First-principles data

Within PET-OMat-S (machine-learned potential), TaNbMn2Cr2 [Imm2, orthorhombic] is found to have a shear modulus (Hill average) of 60.30 GPa, a Young's modulus (Hill average) of 165.2 GPa, a Poisson's ratio (Hill average) of 0.369, a longitudinal speed of sound in a polycrystal of 5.411 km/s, a transverse speed of sound in a polycrystal of 2.462 km/s and an elastic Debye temperature of 346.4 K. CaMg5Se6 [C2/m, monoclinic] (+1.6% (100) biaxial strain, out-of-plane dimension fixed) was studied in r2SCAN-L, where its calculated band gap equals 2.49 eV. Within PBEsol, Al4Zr3C6 [R-3m, rhombohedral] is found to have a density of states within about 0.4 eV of the Fermi level of 0.167 states/eV per atom. Within r2SCAN+D3(BJ), Zr2SnSSe5 [Cm, monoclinic] (-0.8% biaxial strain parallel to (001)) is found to have a volume of 25.4 Å³/atom. BeCd2Te2Se [Cm, monoclinic] was studied in mBEEF, where its mean electron mass equals 0.15 m_e. Within HSE06, Pd2Co3Pt2Ni [I-4m2, tetragonal] (-1.5% biaxial strain parallel to (100)) (remark: doubtful: the cells may differ in a second way, such as a distortion that only some of them made, so their differences needn't come from the stated change) is found to have a density of states within about 0.2 eV of the Fermi level of 0.305 states/eV per atom. Within CHGNet 0.3.0 (machine-learned potential), B-Ta2O5 [C2/c, monoclinic] (-1% biaxial strain parallel to (100)) is found to have a volume of 12.3 Å³/atom. In the lab, unstrained Ta2O5 (Pmmm) shows a volume of 12.73 Å³/atom (diffraction). Within vdW-DF3-opt1, Al3B5N5P3 [P3m1] is found to have a calculated band gap of 0.00 eV. Within PBEsol, Cr2CdC [R3m, rhombohedral] is found to have a net moment of 0.18 μB/atom. Within r²SCAN, ZnTiCl6 [R-3, rhombohedral] is found to have a hole mass (harmonic mean over directions) of 1.247 m_e. MgNbCo4Ga2 [P4/mmm, tetragonal] was studied in r²SCAN, where its net moment equals 0.20 μB/atom. Fe10CoPd [C2/m] was studied in PBEsol, where its net moment equals 2.26 μB/atom. Within r²SCAN, Hf3TiC2S2 [P-3m1, trigonal] (+1.2% biaxial strain parallel to (0001)) (remark: doubtful) is found to have an energy relative to the unstrained cell of 4.711 meV/atom. Within PBEsol, MnAu4Mg3 [I4/mmm] (+2.25% biaxial strain in the (001) plane, other dimensions held) (remark: doubtful) is found to have an energy relative to the unstrained cell of 10.71 meV/atom. W4IrRh3 [Fmm2, orthorhombic] was studied in PET-OMat-S (machine-learned potential), where its energy of formation equals -0.21 eV/atom. Within r²SCAN, gamma-MoC [P-6m2] (-0.75% biaxial strain in the (0001) plane) is found to have a calculated band gap of 0.00 eV. Measurements on unstrained MoC (phase not stated) find a band gap of 0 eV (a metal, no gap). Within r²SCAN, NbNi6Ge6 [P6/mmm, hexagonal] is found to have a lowest optical phonon at the zone centre (negative if imaginary) of -36.19 cm⁻¹. ScSe3 [Cmcm] (-1.2% uniaxial strain along [010]) was studied in rev-vdW-DF2, where its density of states within about 0.2 eV of the Fermi level equals 0.220 states/eV per atom, its energy relative to the unstrained cell equals 0.867 meV/atom and its uniaxial stress, positive in tension equals -0.884 GPa. Fe2WMoS8 [Imm2, orthorhombic] was studied in MACE-MPA-0 (machine-learned potential) (remark: doubtful: it includes the strain energy of another functional's geometry), where its energy of formation equals -0.50 eV/atom. Within MN15, VCoNiSi3 [R3m, rhombohedral] (+2.25% axial strain in the [1-100] direction) is found to have a calculated smallest direct gap of 2.577 eV and a median energy of the optical transitions of 4.558 eV. ZrPt6Ag [P4/mmm] (+1.2% biaxial strain in the (001) plane) was studied in HSE06, where its calculated band gap equals 0.00 eV. Within PBEsol, Au5Al2 [C2/c] is found to have an energy of formation of -0.29 eV/atom. CdMg7S6Se2 [P3m1, trigonal] was studied in HSEsol, where its calculated band gap equals 3.28 eV. W5Ag3 [Cmm2, orthorhombic] was studied in PET-OMat-S (machine-learned potential), where its volume equals 16.7 Å³/atom. Within HSE06, BaScAlO4 [Imma, orthorhombic] is found to have a volume of 13.6 Å³/atom. Within PBEsol, Ni3Pt4Cu [P4/mmm] (+3% uniaxial strain along [001]) is found to have a lattice constant a of 2.667 Å, a lattice constant c of 14.70 Å, a density of 16.20 g/cm³, a mean distance to the nearest neighbour of 2.623 Å, a shortest distance from Pt to its first shell of neighbours of 2.613 Å and a longest distance from Pt to its first shell of neighbours of 2.673 Å. Within PBEsol+SOC, MnTeS2 [R-3m, rhombohedral] is found to have a density of states within about 0.2 eV of the Fermi level of 0.689 states/eV per atom, a largest spin moment on one atom of 2.070 μB and a largest orbital moment on one atom, in size of 0.012 μB. Within PBEsol, LiSmAu2P2 [P-3m1, trigonal] is found to have a net moment of 0.89 μB/atom. Within WC, MnB4 [Immm, orthorhombic] is found to have a calculated band gap of 0.00 eV. Within PBEsol+DMFT, Mn2FePtPd2 [P4mm, tetragonal] (+3% axial strain in the [110] direction) (remark: not the ground state) is found to have a largest lasting moment of a d shell in the paramagnet of 4.057 μB and a largest instantaneous moment of a d shell of 4.134 μB. RhPt3 [Pmmn, orthorhombic] was studied in MACE-MPA-0 (machine-learned potential), where its shear modulus (Hill average) equals 49.51 GPa, its Young's modulus (Hill average) equals 138.3 GPa, its Poisson's ratio (Hill average) equals 0.396, its longitudinal speed of sound in a polycrystal equals 3.951 km/s, its transverse speed of sound in a polycrystal equals 1.637 km/s and its elastic Debye temperature equals 221.3 K. As measured, RhPt3 (alloy, Fm-3m) has a Young's modulus of 201.3 GPa (compiled from Darling). Within rev-vdW-DF2, VHfCN [R3m, rhombohedral] (-1.5% axial strain in the [1-100] direction) is found to have a density of states within about 0.2 eV of the Fermi level of 0.442 states/eV per atom and a mean Fermi velocity of 4.004 10⁵ m/s.